Calculated properties

Crystal; Space group; System; Method; Remark; Result; measured
Ag2S (disilver sulfide); Cmcm; (100) face, 9.2-Å-thick slab; DFT (LDA); -; electron affinity 4.13 eV; Ag2S (P21/c): electron affinity 3.66 eV
ordered Ga0.5Al0.5P; P-4m2; -; SevenNet-l3i5 (machine-learned potential); -; bulk modulus 81 GPa; -
TiAl2 (001) surface; Cmcm; 5.6-Å-thick slab; DFT-PBE; -; density of states within about 0.2 eV of the Fermi level 0.751 states/eV per atom; -
Ga3AsP2; P4mm; -; DFT-PBEsol; -; density of states within about 0.4 eV of the Fermi level 0.361 states/eV per atom; -
WC-type niobium(III) nitride (11-20) surface; -; 8.8-Å-thick slab; DFT-PBEsol; -; surface energy 3.22 J/m2; -
Li2NbBiO6 (11-20) surface; R-3; 7.8-Å-thick slab; HSE06@PBE; -; calculated band gap 2.58 eV; -
wurtzite AlN; P63mc; (10-10) surface, 10.9 Å film; DFT-PBEsol; -; electron affinity 3.08 eV; AlN (wurtzite, P63mc): electron affinity 1.9 eV (298 K)
tetragonal WO3; P4/ncc; (100) surface, 7.9 Å film; DFT-HSE06; -; ionization potential 9.70 eV; -
PbSn3O4; Pmm2; -; DFT (LDA); -; formation energy -1.36 eV/atom; -
PtCuAl4; Cmme; (110) surface, 6.7 Å film; DFT-PBE; -; "mean distance to the nearest neighbour 2.513 Å; distance between the film's outermost nuclei 5.279 Å; shortest distance between two atoms 2.466 Å"; -
Mo2S2SeTe; P3m1; neutral Te monovacancy, supercell size: 24 atoms, reference: pure elements; MACE-MPA-0+D3(BJ) (machine-learned potential); -; formation energy 1.51 eV; -
rock-salt LaSe; Fm-3m; (001) surface, 18.3 Å film; DFT-PBE; -; surface energy 0.46 J/m2; -
Be3CS; P3m1; neutral Be monovacancy (6-fold site), -1.2% biaxial epitaxial strain on (0001) (ordered-phase indexing), 35-atom simulation cell, elemental phases as reference; rSCAN; doubtful: it includes the strain energy of another functional's geometry; formation energy 2.28 eV; -
InGaSbAs (11-20) surface; P3m1; 4.3-Å-thick slab; DFT-PBEsol; -; "mean distance to the nearest neighbour 2.516 Å; distance between the film's outermost nuclei 3.149 Å; shortest distance between two atoms 2.420 Å"; -
PtCu2 (001) surface; I4/mmm; 14.7-Å-thick slab; PET-OMat-S (machine-learned potential); -; surface energy 1.64 J/m2; -
Mg4GeSiO8; P3m1; -; DFT-r2SCAN; -; "calculated widest gap near the Fermi level 4.744 eV; calculated gap between filled and empty levels 4.744 eV"; -
Sn2GeSb6S3Te9; Cm; -; rVV10; -; volume 31.7 Å³/atom; -
CGe2Si5; R3m; Ga substituting for Ge (site 2 of 2), 1 in 8; DFT-PBE; -; substitution energy 0.37 eV; -
Ti2TaVSi4; Pmmm; -; vdW-DF; -; density of states within about 0.4 eV of the Fermi level 0.619 states/eV per atom; -
NaTiWO4; -; 2D slab; DFT-r2SCAN; -; "density of states within about 0.4 eV of the Fermi level 0.360 states/eV per atom; largest spin moment on one atom 0.375 μB"; -
Sr2ZrTiO6 (100) surface; I4/m; 8.5-Å-thick slab; DFT-PBE; -; calculated band gap 2.88 eV; -
Ag2GaAlO4; P-3m1; Ge-on-Ga substitution, 1 of 4 replaced; DFT-PBEsol; -; "lattice constant a 2.928 Å; lattice constant c 12.45 Å; mean distance from the doped site to its 6 nearest neighbours 1.931 Å; change in volume per atom 0.966 %"; -
MoSeTe; P-6m2; -; rev-vdW-DF2; -; "lattice constant a 3.415 Å; lattice constant c 13.54 Å"; -
Pb2ZrTiO6 (lead zirconate titanate 50/50); Pmm2; neutral O self-interstitial, supercell size: 30 atoms, reference: pure elements; DFT (LDA); doubtful: it includes the strain energy of another functional's geometry; formation energy 0.28 eV; -
ordered Si1.5Ge0.5C (100) surface; I-4m2; 9.8-Å-thick slab; PET-MAD-S 1.6 (machine-learned potential); -; surface energy 1.44 J/m2; -
ordered Sn0.75Ge0.25Se2; P-3m1; 2D slab, 1-layer; r²SCAN+rVV10; -; calculated smallest direct gap 0.743 eV; -
C (carbon); R-3m; 2D slab, 3 monolayers; rev-vdW-DF2; -; work function 4.46 eV; C (graphene, P63/mmc): work function 4.34 eV (monolayer, film)
Cd2HgZn2SeS4; Cm; -; DFT-PBE; -; "mean distance from S to its 4 nearest neighbours 2.511 Å; mean distance from Se to its 4 nearest neighbours 2.537 Å"; -
In2GaP3 (100) surface; I-4m2; 4.0-Å-thick slab; PBE+D3(BJ); -; electron affinity 3.80 eV; -
Li3As (trilithium arsenide); Pm-3m; (111) face, 9.1-Å-thick slab; DFT (LDA); -; work function 3.96 eV; -
ordered Ge0.5Si0.5O2; P21; neutral Ge-on-Si antisite defect, periodic cell with 24 atoms; DFT (LDA); -; "calculated widest gap near the Fermi level 3.808 eV; calculated gap between filled and empty levels 3.808 eV"; -
pyrite-type rhodium ditelluride; -; -; DFT-r2SCAN; -; formation energy -0.44 eV/atom; -